Computed values

Task: estimate the r²SCAN result for hexagonal Eu2O3 (evaluated at temperature T = 300 K).
Answer: a-axis lattice thermal conductivity 6.7 W/m·K, phonon thermal conductivity along b 6.7 W/m·K and LTC along the c-axis 6.4 W/m·K
Measurements on Eu2O3 (Ia-3) find a thermal conductivity of 2.2 W/(m K) (298 K) and a thermal conductivity of 3.42 W/(m K) (298 K).

Task: estimate the r²SCAN result for CaZrSiO5 [C2/c] (remark: has imaginary modes).
Answer: most imaginary phonon frequency -73 1/cm, highest lattice vibrational frequency 1007 1/cm and highest zone-centre LO frequency 1002 1/cm

Q: What does r²SCAN give for ThO2 [Fm-3m] (at 300 K)?
A: The cutoff frequency for 50% of the phonon heat transport is 95 1/cm and the cutoff frequency for 90% of the phonon heat transport is 331 1/cm.

Task: estimate the r2SCAN+rVV10 result for ZnMnTe2 [P-4m2].
Answer: computed bandgap energy 1.82 eV
When ZnMnTe2 (alloy, F-43m) is measured, the optical gap is 2.0 eV (UV-vis-NIR absorption edge).

Q: What does HSE give for Na6OSe2 [P-3m1, trigonal]?
A: The ion-clamped dielectric constant is 3.82, the refractive index is 1.95, the birefringence is 0.028, the reflectance R (hν < Eg) is 0.104 and the electronic polarizability αe is 20.8 Å³ per formula unit.

Task: estimate the r2SCAN+rVV10 result for MgSe [P63/m, hexagonal].
Answer: average Mg vibrational frequency ωav 248 1/cm and average Se vibrational frequency ωav 130 1/cm

Task: estimate the r²SCAN result for LiAlB2O5 [C2/c].
Answer: √⟨u_a²⟩ of B at 298 K 0.102 Å, √⟨u_b²⟩ of B at 298 K 0.101 Å, u_rms of B along c at 298 K 0.092 Å, √⟨u_a²⟩ of O at 298 K 0.124 Å, √⟨u_b²⟩ of O at 298 K 0.120 Å and u_rms of O along c at 298 K 0.101 Å

Task: estimate the r2SCAN+rVV10 result for La3MnGaSe7 [P63] (at 300 K).
Answer: lattice thermal conductivity 1.2 W/m·K, phonon thermal conductivity of the isotopically pure crystal 1.2 W/m·K, lattice thermal conductivity at a grain size of 100 nm 0.89 W/m·K, thermal diffusivity due to phonons 0.76 mm²/s, constant-volume heat capacity 1.56 MJ/(m³ K) and heat-capacity-weighted anharmonic linewidth-to-frequency ratio in percent 2.1